First-principles data

formula  space group  observed  functional  result
Pd2PtNiSi4  Pm, #6  -  SCAN  density of states N(E) averaged over approximately EF ± 0.2 eV 0.261 states/eV per atom
hafnium tetrachloride (HfCl4)  P2/c, #13  volume 27.35 Å³/atom (diffraction)  PBE+D3(BJ)  cell volume per atom 27.0 A^3/atom